[hybrid DFT (HSE06)] KCa(CO3)F [P-6m2]: calculated least direct gap = 6.17 eV
[r2SCAN+rVV10] SmCrO₄Br [C2/m, #12]: density = 4.81 g/cm³, energy above competing phases = -7 meV/atom
[PBE0] Al₂MoO₆ [P4₂/mnm, #136]: formation energy = -2.5 eV per atom
[DFT (r2SCAN)] TaGeSi [P3212]: formation energy = -0.3 eV per atom
[r2SCAN+rVV10] Sr₂GeSe₄ [P2₁/m, #11]: formation energy = -1.5 eV per atom
[r2SCAN+rVV10] Rb₂V₃O₈ [P4bm, #100] (remark: the magnetic order is undecided): largest atomic moment = 0.61 μB, magnetisation = 0.05 T, lead of parallel spins over the best other order = 0.0 meV per magnetic atom
[DFT (r2SCAN)] TaFeSi2 [Immm]: elongation of the equilibrium shape = 1.02, flatness of the equilibrium shape = 1.03, share of the equilibrium shape on its main form of face = 20 %, mean surface energy of the equilibrium shape = 2.208 J/m², formation energy of a 5 nm particle = -0.210 eV per atom, sphericity of the equilibrium shape = 0.97
[r2SCAN+rVV10] corundum-type In₂S₃: bulk modulus = 86 GPa [measured: In2S3 (I41/amd): bulk modulus 57 GPa (powder, 300 K, synchrotron X-ray diffraction in a diamond anvil cell)]
[DFT (r2SCAN)] Hf₃InN [Cmcm, #63], isolated Si solute atom: heat of solution of Si = -1.41 eV, heat of solution of Si at saturation = 0.64 eV, change of volume by one atom of Si = -9.2 Å³
[DFT (r2SCAN)] Zr8N7 [C2/m], (221) surface (remark: on (221), with the saddle 0.56 eV below the gas): barrier to splitting gaseous H2O in r2SCAN = 0.00 eV
[RPBE] (100)-oriented Sc₂PtAs surface [P2₁/m, #11], slab: large: adsorption energy of H by RPBE = -0.30 eV, adsorption energy of CH3 by RPBE = 0.97 eV, adsorption energy of H less that of CH3 by RPBE = -1.27 eV
[G0W0 with the Bethe-Salpeter equation (from r2SCAN)] Mg₂ZnO₃ [P3̄m1, #164] (remark: estimated for the indirect exciton, with the direct one at 5.65 eV): calculated optical gap by G0W0 and the Bethe-Salpeter equation = 5.53 eV